First-principles data

| Compound | Space group | System | Method | Volume [Å³ per atom] | experimental value |
|---|---|---|---|---|---|
| thenardite (sodium sulphate) | Fddd, No. 70 | - | r2SCAN+D4 | 12.3 | volume 12.67 Å³/atom (diffraction) |
| Cd3Zn5S5Se3 | Cm | +1.6% uniaxial strain along [010] | DFT (PBE) | 23.7 | - |
| Li2AuGa | F-43m | at 15 GPa | PET-OMAD-S (machine-learned potential) | 12.4 | Li2AuGa (F-43m) at ambient pressure: volume 14.81 Å³/atom (diffraction) |
| ScPb2NbO6 | P4/mmm, No. 123 | - | MACE-MPA-0+D3(BJ) (machine-learned potential) | 13.7 | - |
| Fe5PtNi4 | P4/mmm, No. 123 | - | r2SCAN meta-GGA | 11.8 | - |
| yttrium tantalate | P-4m2, No. 115 | - | r2SCAN+D3(BJ) | 11.3 | YTaO4 (P2/c): volume 12.21 Å³/atom (diffraction) |
| RuCo5 | P-3m1 | -3.6% biaxial strain in the (0001) plane | SevenNet-l3i5 (machine-learned potential) | 11.0 | - |
| Pb2TiAsO6 | Fm-3m, No. 225 | at 4 GPa | r2SCAN meta-GGA | 12.0 | - |
| TiZr2NbSi4 | Pmmm, No. 47 | -1.2% biaxial strain in the (001) plane | DFT (PBEsol) | 15.9 | - |
| hcp gold | P63/mmc, No. 194 | -0.5% biaxial strain in the (11-20) plane | EAM (force field) | 16.8 | unstrained Au (P63/mmc): volume 17.77 Å³/atom (diffraction) |
| Sn3GeSi2N8 | Pm, No. 6 | at 2 GPa | PET-MAD-S 1.6 (machine-learned potential) | 13.3 | - |
| antimony | Pm-3m, No. 221 | - | MACE-MPA-0 (machine-learned potential) | 30.0 | volume 31.55 Å³/atom (diffraction) |